HSE06@PBE gives ordered Ga1.5Al0.5O3 (space group Cm, monoclinic) (uniaxial ε_[001] = +1.5%, ε_⊥ = 0) a theoretical E_gap of 4.05 eV. In experiments on Ga1.5Al0.5O3 (alloy, monoclinic beta, C2/m), the band gap is 5.15 eV (film, XPS energy loss onset).

PET-OMat-S (machine-learned potential) predicts that Mg6S4SeTe (space group P3m1, trigonal) has a formation energy per atom of -1.27 eV atom⁻¹.

PBE gives NdCo9Si2 (space group I4_1/amd, tetragonal) an a-axis length of 9.711 Å and a c lattice constant of 6.303 Å. In experiments on it, a = 9.794 Å (BaCd11-derived tetragonal, polycrystal, along a, X-ray diffraction).

PBE+D3(BJ) gives PbZnI4 (space group P3m1, trigonal) (using the PbCdI4 cell parameters) a theoretical minimum direct band gap of 1.760 eV.

PBE+D3(BJ) gives CuO (space group P63/mmc) (+2% biaxial strain in the (0001) plane) a total energy per atom referenced to zero strain of 13.42 meV per atom and an average in-plane normal stress (+ tensile, − compressive) of 7.914 GPa.

WC gives LaIn6 (space group P4/nbm, tetragonal) (+1.5% [100] uniaxial strain) a density of states within about 0.4 eV of the Fermi energy of 0.275 states/eV per atom.

PBE gives AuAlS2 (space group C2/m, monoclinic) a cell volume per atom of 18.0 A^3/atom.

PET-OMAD-S (machine-learned potential) predicts that In2PN (space group P-4m2, tetragonal) has a formation energy per atom of 0.03 eV atom⁻¹.

PBEsol predicts that LaMn2Ni3 (space group P6/mmm, hexagonal) has a density of states within about 0.2 eV of the Fermi energy of 0.811 states/eV per atom, an electron spin polarization in an energy window around E_F of -13.95 % and a highest spin magnetic moment among all atomic sites of 3.069 μ_B.

PBEsol predicts that RbCl (space group Pm-3m) (+1% biaxial strain in the (110) plane, other dimensions held) has an ε(0) of 8.3. Measurements on unstrained RbCl (NaCl type, Fm-3m) find a static permittivity of 5.2.

PBE gives TlBi2 (space group P6/mmm, hexagonal) an orientationally averaged ρλ figure of merit of 10.98 10⁻¹⁶ Ω m², a product of resistivity and electron mean free path in the ab plane of 12.75 10⁻¹⁶ Ω m², a (ρλ)_c of 8.594 10⁻¹⁶ Ω m², a ν (Hill average) of 0.355, a v_L (polycrystal) of 2.332 km/s and a polycrystalline shear wave velocity of 1.107 km/s.

B3LYP gives SnSi2Ge3 (space group P3m1, trigonal) (-1% [0001] uniaxial strain) a theoretical minimum direct band gap of 1.007 eV.

CHGNet 0.3.0 (machine-learned potential) gives white tin (Sn) a cell volume per atom of 30.1 A^3/atom. Experiment gives Sn (I41/amd) a volume of 27.06 Å³/atom (298 K, diffraction).

EAM (force field) predicts that Cu (space group Im-3m, cubic) has a bulk modulus K of 126 GPa. In the lab, Cu (Fm-3m) shows a bulk modulus of 140 GPa (cold-drawn).

PBEsol predicts that GaAl2N3 (space group P3m1) (+1.5% shear strain between [11-20] and [1-100]) (remark: doubtful) has an average electron effective mass of 0.25 m_0.

r²SCAN gives InGaSe3 (space group P6_3/mmc, hexagonal) a cell volume per atom of 24.9 A^3/atom.

optB88-vdW gives L12 MgAg3 (space group Pm-3m) (remark: doubtful) a density of states within about 0.2 eV of the Fermi energy of 0.282 states/eV per atom and a ⟨v_F⟩ of 12.95 10⁵ m/s.

r²SCAN predicts that CSi7 (space group Pm) (-3% uniaxial strain along [100]) has a distance from C to its farthest first-shell neighbor of 2.088 Å and an average transverse strain of 0.439 %.

MACE-MPA-0 (machine-learned potential) predicts that Mn5FeSn2 (space group Amm2, orthorhombic) (15 GPa) has a cell volume per atom of 12.5 A^3/atom.

PET-OMat-S (machine-learned potential) predicts that Na3Ag2 (space group P4/mmm) has a cell volume per atom of 25.8 A^3/atom.

vdW-DF-C09 gives Pb2ZrNbO6 (space group P4mm, tetragonal) a cell volume per atom of 13.8 A^3/atom.

r²SCAN predicts that Ru3Ir5 (space group Amm2, orthorhombic) (-1.2% biaxial strain parallel to (001)) has a cell volume per atom of 13.8 A^3/atom.

PW91 predicts that ordered TaW0.5Mo1.5 (space group Amm2, orthorhombic) (shear strain of +6.75% between the [001] and [100] directions) has a theoretical E_gap of 0.00 eV.

PBEsol gives anti-NiAs-type NbN (initially P63/mmc, polymorph 2) a density of states within about 0.2 eV of the Fermi energy of 0.203 states/eV per atom and a ⟨v_F⟩ of 4.648 10⁵ m/s.